First-principles data

When Pt₂Tm [Fd3̄m] is calculated with vdW-DF-cx, the ΔHf is -1.12 eV atom⁻¹.
We ran LDA on Tl2CeP2S7 [P21/c] and found that its ΔHf is -0.72 eV atom⁻¹.
When BaV2O5(SeO3) [Pnma] is calculated with rVV10, the ΔHf is -2.31 eV atom⁻¹.
We ran SCAN on Bi₂CaMg₂ [P3̄m1] and found that its ΔHf is -0.63 eV atom⁻¹.
We ran r²SCAN on AgTi₂ [I4/mmm] and found that its ΔHf is -0.05 eV atom⁻¹. When it is measured, the formation enthalpy is -6.901 kJ/mol, or -0.02384 eV/atom (powder, direct synthesis calorimetry).
When AgCd2GaS4 [Pmn21] is calculated with r²SCAN-L, the ΔHf is -0.69 eV atom⁻¹.
We ran r²SCAN on CdCl2-type Cl₂Co and found that its ΔHf is -1.02 eV atom⁻¹. Measurements on it find a formation enthalpy of -313 kJ/mol (CdCl2 type).
We ran revPBE on Ga₂GeS₆Sn [Fdd2] and found that its ΔHf is -0.47 eV atom⁻¹.
We ran HSE on SrHfO3 [Pnma] and found that its ΔHf is -3.46 eV atom⁻¹. Measurements on it find a formation enthalpy of -1784 kJ/mol (298 K, Kubaschewski's thermochemical tables).
When half-Heusler ZrCoSb [F-43m] is calculated with LAK, the ΔHf is -0.57 eV atom⁻¹.
We ran r²SCAN+rVV10 on BrFPb [P4/nmm] and found that its ΔHf is -1.88 eV atom⁻¹.
We ran vdW-DF-cx on cubic FeO₄V₂ and found that its ΔHf is -2.01 eV atom⁻¹.
When orthorhombic As₂BaZn₂ is calculated with PBE0, the ΔHf is -0.83 eV atom⁻¹.
We ran revPBE+D3 on η-AuSn₄ [Ccce] and found that its ΔHf is -0.07 eV atom⁻¹. When AuSn4 (η, PtSn4 type, Aea2) is measured, the formation enthalpy is -39.5 kJ/mol.
We ran MACE-MPA-0 (a learned potential that was trained on PBE), at its own relaxed structure and not DFT's on CaI₂ [P3̄m1] and found that its ΔHf is -1.65 eV atom⁻¹. Measurements on it find a formation enthalpy of -536.8 kJ/mol (298.15 K).
We ran PBE0 on inverse spinel CoGa₂O₄ [Imma] and found that its ΔHf is -1.86 eV atom⁻¹.
We ran vdW-DF-cx on B₄Fe₃GdO₁₂ [R32] and found that its ΔHf is -2.17 eV atom⁻¹.
When Ba2SmInSe5 [Cmc21] is calculated with RPBE, the ΔHf is -1.59 eV atom⁻¹.
We ran AM05 on LuNi [Pnma] and found that its ΔHf is -0.45 eV atom⁻¹. Experimentally, LuNi (Pnma) has a formation enthalpy of -95 kJ/mol, or -0.49 eV per atom (give or take 0.023, by high-temperature direct synthesis calorimetry).
We ran SCAN on AuSe [C2/m] and found that its ΔHf is -0.17 eV atom⁻¹. In experiments on it, the formation enthalpy is -9.008 kJ/mol.
When NiSc [Pm3̄m] is calculated with PBE0, the ΔHf is -0.46 eV atom⁻¹. When it is measured, the formation enthalpy is -89.3 kJ/mol (give or take 0.024, by direct synthesis calorimetry).
When CaAl2Si2O7(OH)2·H2O [Cmcm] is calculated with LAK, the ΔHf is -2.57 eV atom⁻¹. Experimentally, CaAl2Si2O7(OH)2·H2O (Cmcm) has a formation enthalpy of -4869.1 kJ/mol for CaAl2Si2O7(OH)2(H2O), or -2.6561 eV/atom (lawsonite, 298 K).
When cubic Cu₃N is calculated with r²SCAN, the ΔHf is 0.23 eV atom⁻¹. In experiments on it, the formation enthalpy is 17.7 kcal/mol.
When Heusler MnNi₂Sn [Fm3̄m] is calculated with PET-OMat (a learned potential that was trained on PBE), at its own relaxed structure and not DFT's, the ΔHf is -0.18 eV atom⁻¹. Experiment gives MnNi2Sn (Fm-3m) a formation enthalpy of -0.3078 eV/atom (298 K, direct reaction calorimetry).
We ran vdW-DF3-opt2 on marcasite-type CrSb₂ and found that its ΔHf is 0.08 eV atom⁻¹.
When ZnSnSb2 [I-42d] is calculated with GGA-PBE, the ΔHf is -0.06 eV atom⁻¹.
When α-PdSn₂ is calculated with r²SCAN, the ΔHf is -0.33 eV atom⁻¹. In experiments on PdSn2 (I41/acd), the formation enthalpy is -150 kJ/mol (at 300 K, by direct drop calorimetry).
When B₄Mg [Pnma] is calculated with revPBE+D3, the ΔHf is -0.18 eV atom⁻¹. Experimentally, it has a formation enthalpy of -105.02 kJ/mol (powder, 298.15 K, equilibrium pressure).
We ran BLYP on B11 TiAg [P4/nmm] and found that its ΔHf is -0.08 eV atom⁻¹. As measured, it has a formation enthalpy of -3.199 kJ/mol (powder, direct synthesis calorimetry).
When BaCrO4 [Pnma] is calculated with r²SCAN+rVV10, the ΔHf is -2.63 eV atom⁻¹. In the lab, it shows a formation enthalpy of -1446 kJ/mol (298 K).
When spinel CdCr₂S₄ [Fd3̄m] is calculated with MS2, the ΔHf is -0.94 eV atom⁻¹.
We ran GGA-PBE on half-Heusler LiCdP [F-43m] and found that its ΔHf is -0.49 eV atom⁻¹.